{"formula": "Ti9C6Sb2Cl4", "sg": "C2/m", "xc": "r²SCAN", "calculated energy band gap [eV]": 0.00}
{"formula": "Gd4Cr4SiO20", "sg": "I41/a", "xc": "r²SCAN", "calculated energy band gap [eV]": 1.76}
{"formula": "CuSc4Nb5O20", "sg": "P2/c, #13", "xc": "HSE06", "calculated energy band gap [eV]": 2.22}
{"formula": "NaCaLaWO6", "sg": "P2_1, #4", "xc": "r²SCAN", "calculated energy band gap [eV]": 3.83}
{"formula": "Cs2Ba4Hf3Ta2O16", "sg": "I4/mmm, #139", "xc": "HSE06", "calculated energy band gap [eV]": 3.51}
{"formula": "GdW3(N3)24", "sg": "P3", "xc": "HSE06", "calculated energy band gap [eV]": 1.02}
{"formula": "AlH3", "sg": "Fd-3m, #227", "xc": "HSE06", "calculated energy band gap [eV]": 4.31, "lab value": "AlH3 (R-3c): optical gap 3.72 eV (powder, UV-vis diffuse reflectance absorption edge)"}
{"formula": "CuZn2ScS4", "sg": "I-42m, #121", "xc": "HSE06", "calculated energy band gap [eV]": 2.88}
{"formula": "BeZn2", "sg": "I4/mcm", "xc": "r²SCAN", "calculated energy band gap [eV]": 0.00}
{"formula": "InGaSb2", "sg": "Pmc21", "xc": "r²SCAN+rVV10", "calculated energy band gap [eV]": 0.14, "lab value": "Ga0.5In0.5Sb (alloy, F-43m): band gap 0.43 eV"}
{"formula": "ZrRuTe", "sg": "F-43m, #216", "xc": "HSE06", "calculated energy band gap [eV]": 1.82}
{"formula": "Sr2HgGe3(PO4)6", "sg": "C2/m, #12", "xc": "r²SCANh", "calculated energy band gap [eV]": 3.78}